formula  symmetry  case  theory  remark  result  experiment
ordered Ga₀.₇₅Al₀.₂₅As₀.₇₅Sb₀.₂₅  R3m  point defect P_As (site 2 of 3), 1-in-12 replacement  r2SCAN meta-GGA  -  unit-cell parameter a 4.085 angstrom; c-axis lattice parameter 40.06 angstrom; ⟨d⟩ from the doped site to its 4 NNs 2.422 angstrom; atomic volume change ΔΩ/Ω0 -0.713 %  -
LaGaSe₂  C2  -  r2SCAN meta-GGA  -  unit-cell parameter a 6.006 angstrom; cell length b 6.002 angstrom; c-axis lattice parameter 11.44 angstrom  -
BeZnGe2N4  Ama2  -  HSE06 hybrid DFT  -  unit-cell parameter a 6.171 angstrom; cell length b 6.179 angstrom; c-axis lattice parameter 8.633 angstrom; calculated density 5.562 g cm⁻³; average distance from each atom to its closest neighbor 1.849 angstrom; average distance from Zn to its 4 nearest neighbors 2.010 angstrom  -
MgHgZnTe₃  Imm2  -  DFT (PBEsol)  -  unit-cell parameter a 4.466 angstrom; cell length b 4.485 angstrom; c-axis lattice parameter 19.10 angstrom; calculated density 5.843 g cm⁻³; average distance from each atom to its closest neighbor 2.719 angstrom; average distance from Hg to its 4 nearest neighbors 2.806 angstrom  -
ZrPdAl5  P4/mmm  Pt substituting for Pd, 1 in 4  r2SCAN meta-GGA  -  unit-cell parameter a 4.216 angstrom; c-axis lattice parameter 6.748 angstrom; ⟨d⟩ from the doped site to its 8 NNs 2.535 angstrom; atomic volume change ΔΩ/Ω0 0.055 %  -
chalcopyrite ZnSnP2  I-42d  Nb substituting for Sn, 1 in 8  r2SCAN meta-GGA  -  unit-cell parameter a 5.637 angstrom; c-axis lattice parameter 11.32 angstrom; ⟨d⟩ from the doped site to its 4 NNs 2.433 angstrom; atomic volume change ΔΩ/Ω0 -0.470 %  -
C11b Cr₂Al  I4/mmm  point defect Zr_Cr, 1-in-18 replacement  r2SCAN meta-GGA  -  unit-cell parameter a 2.979 angstrom; c-axis lattice parameter 8.666 angstrom; ⟨d⟩ from the doped site to its 4 NNs 2.540 angstrom; atomic volume change ΔΩ/Ω0 3.830 %  -
Zr₆C₅O  C2/m  point defect B_C (site 1 of 3), 1-in-20 replacement  r2SCAN meta-GGA  -  unit-cell parameter a 5.761 angstrom; cell length b 9.969 angstrom; c-axis lattice parameter 5.758 angstrom; ⟨d⟩ from the doped site to its 6 NNs 2.363 angstrom; atomic volume change ΔΩ/Ω0 0.470 %  -
LaScTiIr₂  I-4m2  point defect Hf_Sc, 1-in-5 replacement  r2SCAN meta-GGA  -  unit-cell parameter a 4.314 angstrom; c-axis lattice parameter 11.31 angstrom; ⟨d⟩ from the doped site to its 4 NNs 2.598 angstrom; atomic volume change ΔΩ/Ω0 0.357 %  -
Mo₅Ag₂  I4/mmm  point defect Cu_Ag, 1-in-10 replacement  r2SCAN meta-GGA  -  unit-cell parameter a 3.157 angstrom; c-axis lattice parameter 22.56 angstrom; ⟨d⟩ from the doped site to its 14 NNs 2.936 angstrom; atomic volume change ΔΩ/Ω0 -1.026 %  -
Ag₂CdGeSe₂Te₂  C2  point defect Mg_Ag, 1-in-8 replacement  r2SCAN meta-GGA  -  unit-cell parameter a 13.76 angstrom; cell length b 6.178 angstrom; c-axis lattice parameter 6.148 angstrom; ⟨d⟩ from the doped site to its 4 NNs 2.699 angstrom; atomic volume change ΔΩ/Ω0 0.954 %  -
K₂Ag₂ZrS₄  C222  -  DFT (PBEsol)  -  unit-cell parameter a 5.946 angstrom; cell length b 12.97 angstrom; c-axis lattice parameter 5.931 angstrom; calculated density 3.727 g cm⁻³; average distance from each atom to its closest neighbor 2.662 angstrom; average distance from Ag to its 4 nearest neighbors 2.546 angstrom  -
Y₃Cu₇Zn₂  C2/m  -  r2SCAN meta-GGA  -  unit-cell parameter a 8.975 angstrom; cell length b 5.176 angstrom; c-axis lattice parameter 8.780 angstrom  -
Ag₂ZnSi₂  C2/m  -  r2SCAN meta-GGA  -  unit-cell parameter a 5.512 angstrom; cell length b 7.054 angstrom; c-axis lattice parameter 4.751 angstrom; calculated density 6.245 g cm⁻³; average distance from each atom to its closest neighbor 2.471 angstrom; average distance from Ag to its 9 nearest neighbors 2.730 angstrom  -
CeNiAs  P-6m2  point defect Al_As, 1-in-8 replacement  DFT (PBEsol)  -  unit-cell parameter a 4.085 angstrom; c-axis lattice parameter 3.845 angstrom; ⟨d⟩ from the doped site to its 3 NNs 2.363 angstrom; atomic volume change ΔΩ/Ω0 0.435 %  -
Cs2PtF4Cl2  I4/mmm  Ba substituting for Cs, 1 in 8  r2SCAN meta-GGA  -  unit-cell parameter a 6.935 angstrom; c-axis lattice parameter 8.237 angstrom; ⟨d⟩ from the doped site to its 12 NNs 3.098 angstrom; atomic volume change ΔΩ/Ω0 -3.407 %  -
Sn₂OF₅  C2/m  -  r2SCAN meta-GGA  -  unit-cell parameter a 9.185 angstrom; cell length b 6.685 angstrom; c-axis lattice parameter 8.331 angstrom  a = 9.16, b = 6.643, c = 8.339 Å (293 K, diffraction structure refinement, on the paper's own axes)
rhombohedral barium bismuth oxide  -  point defect Sr_Bi (site 2 of 2), 1-in-8 replacement  r2SCAN meta-GGA  -  unit-cell parameter a 6.185 angstrom; c-axis lattice parameter 14.98 angstrom; ⟨d⟩ from the doped site to its 6 NNs 2.390 angstrom; atomic volume change ΔΩ/Ω0 -0.246 %  -
K₂PdS₂  Immm  -  r2SCAN meta-GGA  -  unit-cell parameter a 3.614 angstrom; cell length b 7.142 angstrom; c-axis lattice parameter 9.365 angstrom  -
LaRuSi2  P21/m  Ba substituting for La, 1 in 8  r2SCAN meta-GGA  -  unit-cell parameter a 4.576 angstrom; cell length b 4.113 angstrom; c-axis lattice parameter 8.421 angstrom; ⟨d⟩ from the doped site to its 17 NNs 3.425 angstrom; atomic volume change ΔΩ/Ω0 1.052 %  -
alpha-calcium difluoride  -  point defect Zr_Ca, 1-in-8 replacement  r2SCAN meta-GGA  -  unit-cell parameter a 5.439 angstrom; ⟨d⟩ from the doped site to its 8 NNs 2.357 angstrom; atomic volume change ΔΩ/Ω0 -0.040 %  -
monoclinic aluminum orthoniobate  C2/m  point defect Cd_Al, 1-in-6 replacement  HSE06 hybrid DFT  -  unit-cell parameter a 12.36 angstrom; cell length b 3.779 angstrom; c-axis lattice parameter 6.567 angstrom; ⟨d⟩ from the doped site to its 6 NNs 2.189 angstrom; atomic volume change ΔΩ/Ω0 4.348 %  -
In₂AlP₃  Pm  point defect Si_Al (site 2 of 2), 1-in-4 replacement  r2SCAN meta-GGA  -  unit-cell parameter a 7.029 angstrom; cell length b 4.100 angstrom; c-axis lattice parameter 9.901 angstrom; ⟨d⟩ from the doped site to its 4 NNs 2.338 angstrom; atomic volume change ΔΩ/Ω0 -0.354 %  -
Ag2TeSe4  Pbam  As substituting for Se (2-fold site), 1 in 16  r2SCAN meta-GGA  doubtful: the cells may differ in a second way, such as a distortion that only some of them made, so their differences needn't come from the stated change  unit-cell parameter a 6.118 angstrom; cell length b 14.63 angstrom; c-axis lattice parameter 3.939 angstrom; atomic volume change ΔΩ/Ω0 0.414 %  -
2H-ScCuO₂  P6₃/mmc  point defect Ta_Sc, 1-in-8 replacement  r2SCAN meta-GGA  -  unit-cell parameter a 3.240 angstrom; c-axis lattice parameter 11.29 angstrom; ⟨d⟩ from the doped site to its 6 NNs 2.100 angstrom; atomic volume change ΔΩ/Ω0 -0.001 %  -
wolframite indium orthotantalate  P2/c  point defect Al_In, 1-in-8 replacement  HSE06 hybrid DFT  -  unit-cell parameter a 4.796 angstrom; cell length b 5.762 angstrom; c-axis lattice parameter 5.130 angstrom; ⟨d⟩ from the doped site to its 6 NNs 1.984 angstrom; atomic volume change ΔΩ/Ω0 -2.112 %  -
Sr₅Bi₃  P6₃/mcm  point defect K_Sr (14-fold site), 1-in-20 replacement  DFT (PBEsol)  -  unit-cell parameter a 9.700 angstrom; c-axis lattice parameter 7.339 angstrom; ⟨d⟩ from the doped site to its 14 NNs 3.783 angstrom; atomic volume change ΔΩ/Ω0 0.409 %  -
Mg₂Cd₄Hg₂AsTe₇  P1  dopants on nearby sites  r2SCAN meta-GGA  -  unit-cell parameter a 9.103 angstrom; cell length b 9.127 angstrom; c-axis lattice parameter 14.53 angstrom; minimum As–As separation 4.269 angstrom  -
tetragonal zircon BiVO4  I41/amd  Ni substituting for Bi, 1 in 8  r2SCAN meta-GGA  -  unit-cell parameter a 7.222 angstrom; c-axis lattice parameter 6.483 angstrom; atomic volume change ΔΩ/Ω0 -1.591 %  -
K2NiF4-type Ba₂ZrO₄  -  point defect Zn_Zr, 1-in-5 replacement  r2SCAN meta-GGA  -  unit-cell parameter a 4.167 angstrom; c-axis lattice parameter 13.45 angstrom; ⟨d⟩ from the doped site to its 6 NNs 2.090 angstrom; atomic volume change ΔΩ/Ω0 -1.565 %  -
CaRhZn  C2/m  -  r2SCAN meta-GGA  -  unit-cell parameter a 9.162 angstrom; cell length b 5.270 angstrom; c-axis lattice parameter 5.666 angstrom  -
BaSr2Cu  R3m  K substituting for Sr (site 2 of 2), 1 in 14  r2SCAN meta-GGA  -  unit-cell parameter a 4.477 angstrom; c-axis lattice parameter 32.70 angstrom; ⟨d⟩ from the doped site to its 3 NNs 3.266 angstrom; atomic volume change ΔΩ/Ω0 0.691 %  -